{"formula": "tetragonal CaZnGe", "sg": "P4/nmm, no. 129", "xc": "PET-OMAD-S (machine-learned potential)", "E_f [eV per atom]": -0.5}
{"formula": "monoclinic ordered MgSiP0.5As1.5", "sg": "C2, no. 5", "xc": "DFT (r2SCAN)", "E_f [eV per atom]": -0.4}
{"formula": "orthorhombic Pb3O4 (trilead tetraoxide)", "sg": "Pbam, no. 55", "xc": "r2SCANh", "calculated lowest direct band-gap energy E_dir [eV]": 2.539}
{"formula": "monoclinic Cu5AgO2", "sg": "Cm, no. 8", "xc": "DFT (r2SCAN)", "highest zone-center phonon frequency of the computed cell [1/cm]": 538.0}
{"formula": "HgZn3Se2Te2", "sg": "R3m", "case": "+1% uniaxial strain along [1-100]", "xc": "DFT-PBEsol", "volume per atom [Å^3/atom]": 27}
{"formula": "D019 YMg3", "sg": "P6_3/mmc, no. 194", "xc": "MS0", "volume per atom [Å^3/atom]": 25}
{"formula": "chalcopyrite ZnGeAs2", "sg": "I-42d", "xc": "hybrid DFT (HSE06)", "calculated band gap E_g [eV]": 1.0, "measured": "band gap 1.15 eV"}
{"formula": "rhombohedral ZnHfO3", "sg": "R-3, no. 148", "xc": "PET-MAD-S 1.6 (machine-learned potential)", "incompressibility [GPa]": 174}
{"formula": "CdZnSSe", "sg": "P3m1", "case": "-0.8% biaxial strain in the (0001) plane", "xc": "DFT (r2SCAN)", "strain-induced change in total energy [meV atom⁻¹]": 1.053, "⟨σ_∥⟩ (tension positive) [GPa]": -0.888}
{"formula": "tetragonal Y2CoCuC", "sg": "P4/mmm, no. 123", "xc": "DFT-PBEsol", "ρ(300 K) [μΩ cm]": 16}
{"formula": "trigonal InSiTe3", "sg": "P-31m, no. 162", "case": "-2.4% axial strain in the [1-100] direction", "xc": "DD-r2SCANH", "calculated band gap E_g [eV]": 1.1}
{"formula": "Pb4CdTe5", "sg": "R-3m", "xc": "DFT-PBEsol", "directional harmonic mean hole mass ⟨1/m_h*⟩⁻¹ [m0]": 0.182, "polycrystalline shear modulus in the Voigt-Reuss-Hill approximation [GPa]": 19.74, "isotropic Young's modulus in the Voigt–Reuss–Hill (VRH) scheme [GPa]": 51.93, "C11 [GPa]": 71.45, "C12 [GPa]": 32.66}
{"formula": "La3NOS2", "sg": "C2/m", "xc": "DFT-PBEsol", "conduction-band effective mass [m0]": 0.98}
{"formula": "tetragonal ZrNi6Al", "sg": "P4/mmm, no. 123", "xc": "DFT (r2SCAN)", "lattice parameter along the a axis [Å]": 3.663, "c-axis length [Å]": 7.073, "mass density [g/cc]": 8.230, "average nearest-neighbor distance ⟨d_NN⟩ [Å]": 2.500, "d_min(Al–first shell) [Å]": 2.469, "longest center-to-vertex distance in the Al coordination polyhedron [Å]": 2.590}
{"formula": "cubic ZnRhCuSi", "sg": "F-43m, no. 216", "xc": "hybrid DFT (HSE06)", "E_f [eV per atom]": -0.2}
{"formula": "tetragonal NbPt3", "sg": "P4/mmm, no. 123", "xc": "DFT-PBEsol", "C13 [GPa]": 201.2, "C33 [GPa]": 419.3, "C44 [GPa]": 121.3, "unscreened plasma energy averaged over polarisation directions [eV]": 7.008, "basal-plane Drude plasma energy ħω_p [eV]": 7.866, "free-carrier plasma energy in the c direction [eV]": 4.857}
{"formula": "orthorhombic La3YBi4", "sg": "Cmmm, no. 65", "case": "+6.75% [100]/[001] shear strain", "xc": "hybrid DFT (HSE06)", "calculated band gap E_g [eV]": 0.0}
{"formula": "tetragonal YPt2Cu", "sg": "I4/mmm, no. 139", "xc": "DFT-PBEsol", "C13 [GPa]": 134.7, "C33 [GPa]": 231.1, "C44 [GPa]": 64.75, "unscreened plasma energy averaged over polarisation directions [eV]": 4.934, "basal-plane Drude plasma energy ħω_p [eV]": 4.964, "free-carrier plasma energy in the c direction [eV]": 4.872}
{"formula": "ZrPd2Au", "sg": "I4/mmm", "xc": "hybrid DFT (HSE06)", "E_f [eV per atom]": -0.9}
{"formula": "tetragonal LaTi2Ir3", "sg": "P4/mmm, no. 123", "xc": "DFT-PBEsol", "E_f [eV per atom]": -0.8}
{"formula": "tetragonal ordered AlP0.5As0.5", "sg": "P-4m2, no. 115", "case": "-1.2% axial strain in the [001] direction", "xc": "optPBE-vdW", "volume per atom [Å^3/atom]": 22}
{"formula": "tetragonal ZrNbCN", "sg": "P4/mmm, no. 123", "xc": "DFT (r2SCAN)", "E_f [eV per atom]": -1.3}
{"formula": "monoclinic CdSn2I6", "sg": "C2/m, no. 12", "case": "+1% strain along [100], no Poisson relaxation", "xc": "hybrid DFT (HSE06)", "calculated band gap E_g [eV]": 2.2}
{"formula": "tetragonal PtCuAl2", "sg": "I4/mmm, no. 139", "xc": "hybrid DFT (HSE06)", "calculated band gap E_g [eV]": 0.0}
{"formula": "tetragonal BeS (beryllium monosulfide)", "sg": "P4_2/mnm, no. 136", "case": "(001) biaxial strain, ε = +3%", "xc": "B3PW91", "calculated lowest direct band-gap energy E_dir [eV]": 5.552}
{"formula": "monoclinic MgAs2O6", "sg": "C2/m, no. 12", "xc": "HSE12s+SOC", "conduction-band effective mass [m0]": 0.44}
{"formula": "HgRh2O4", "sg": "Fd-3m", "xc": "hybrid DFT (HSE06)", "calculated band gap E_g [eV]": 2.1}
{"formula": "orthorhombic ordered Hg0.25Zn0.75Se0.25Te0.75", "sg": "Pmm2, no. 25", "xc": "hybrid DFT (HSE06)", "calculated lowest direct band-gap energy E_dir [eV]": 1.222}
{"formula": "rhombohedral PbSn", "sg": "R-3m, no. 166", "case": "-3% strain along [1-100], no Poisson relaxation", "xc": "PET-OMat-S (machine-learned potential)", "strain-induced change in total energy [meV atom⁻¹]": 5.738, "stress along the uniaxial loading direction (positive for tension) [GPa]": -1.555}
{"formula": "hexagonal SrGa5", "sg": "P6/mmm, no. 191", "xc": "DFT (r2SCAN)", "E_f [eV per atom]": -0.3}
{"formula": "hexagonal NaGeAs", "sg": "P6_3mc, no. 186", "xc": "PET-OMAD-S (machine-learned potential)", "volume per atom [Å^3/atom]": 23}
{"formula": "rhombohedral Pt4Ag", "sg": "R-3m, no. 166", "xc": "DFT (r2SCAN)", "E_f [eV per atom]": 0.0}